Calculated properties

Calculations on Ti₃PO₂ (#164) with DFT-r2SCAN yield a volume of 12 Å³/atom.

As measured, V2Ga5 (P4/mbm) has a volume of 15.47 Å³/atom (diffraction). With DFT-r2SCAN, we obtain for V2Ga5 (P4/mbm) a volume of 15 Å³/atom.

Experimentally, GeTe (Fm-3m) has a volume of 26.81 Å³/atom (diffraction). With DFT-r2SCAN, we obtain for rocksalt germanium telluride a volume of 27 Å³/atom.

As measured, Sr2Ga2S5 (Pbca) has a volume of 23.40 Å³/atom (diffraction). With rev-vdW-DF2, we obtain for Sr₂Ga₂S₅ (#164) a volume of 25 Å³/atom.

With vdW-DF-cx, we obtain for TaAl₅ (#129) a volume of 16 Å³/atom.

Calculations on Sc₅MgIn₂ (#38) with DFT-r2SCAN yield a volume of 23 Å³/atom.

With r²SCAN+rVV10, we obtain for Sc₂SbS (#62) a volume of 22 Å³/atom.

Calculations on Li₅Au₆Ge (#71) with DFT-r2SCAN yield a volume of 15 Å³/atom.

Calculations on CrGeO₄ (#12) with r²SCAN+U yield a volume of 9 Å³/atom.

Calculations on Ti3InN (Pm-3m) with DFT-r2SCAN yield a volume of 15 Å³/atom.

As measured, BaSiN2 (Cmce) has a volume of 15.09 Å³/atom (150 K, diffraction). Calculations on BaSiN₂ (#64) with DFT-HSE06 yield a volume of 15 Å³/atom.

Calculations on Li₂Sn₂Se₃ (#12) with DFT-r2SCAN yield a volume of 25 Å³/atom.

With DFT-r2SCAN, we obtain for HfNiBe₄ (#187) a volume of 11 Å³/atom.

With r²SCAN+rVV10, we obtain for Bi₃ScO₆ (#148) a volume of 16 Å³/atom.

With DFT-r2SCAN, we obtain for Ta3NbC4 (Cmmm) a volume of 11 Å³/atom.

Calculations on HfZnGa (#187) with DFT-PBEsol yield a volume of 16 Å³/atom.

With DFT-r2SCAN, we obtain for Ti₄GaC₂ (#63) a volume of 13 Å³/atom.

Calculations on NiAs-type iron monoantimonide with DFT-r2SCAN yield a volume of 18 Å³/atom.

Calculations on ordered Ta₂Se₀.₅S₀.₅ (#99) with r²SCAN+rVV10 yield a volume of 18 Å³/atom.

With r²SCAN+U, we obtain for Sc4GeTe4 (C2/m) a volume of 27 Å³/atom.

With HSEsol, we obtain for Ba₃Al₂Sb₄ (#62) a volume of 34 Å³/atom.

Calculations on Ti₃V₂Ge₃ (#193) with DFT-PBEsol yield a volume of 15 Å³/atom.

With DFT-HSE06, we obtain for andalusite-type Al₂GeO₅ a volume of 11 Å³/atom.

Experimentally, Fe2P2O7 (P21/c) has a volume of 10.37 Å³/atom (296 K, diffraction). Calculations on ferrous pyrophosphate (#14) with r²SCAN+U yield a volume of 11 Å³/atom.

Calculations on ZnGa₂GeN₄ (#31) with HSE06+D3 yield a volume of 11 Å³/atom.

With DFT-r2SCAN, we obtain for CaRhAl (#62) a volume of 19 Å³/atom.

With DFT-r2SCAN, we obtain for Zn3GaAlO6 (R3m) a volume of 11 Å³/atom.

With DFT-r2SCAN, we obtain for Li₂BaMg₁₀ (#69) a volume of 25 Å³/atom.

Calculations on Nb₂Ru₃Cd (#164) with DFT-r2SCAN yield a volume of 16 Å³/atom.

With DFT-r2SCAN, we obtain for Y₃HgS (#62) a volume of 26 Å³/atom.

In experiments on LaFeGe3 (I4mm), the volume is 19.01 Å³/atom (295 K, diffraction). Calculations on LaFeGe₃ (#107) with DFT-r2SCAN yield a volume of 19 Å³/atom.

With r²SCAN+rVV10, we obtain for Sc₅Sb₄Se (#71) a volume of 24 Å³/atom.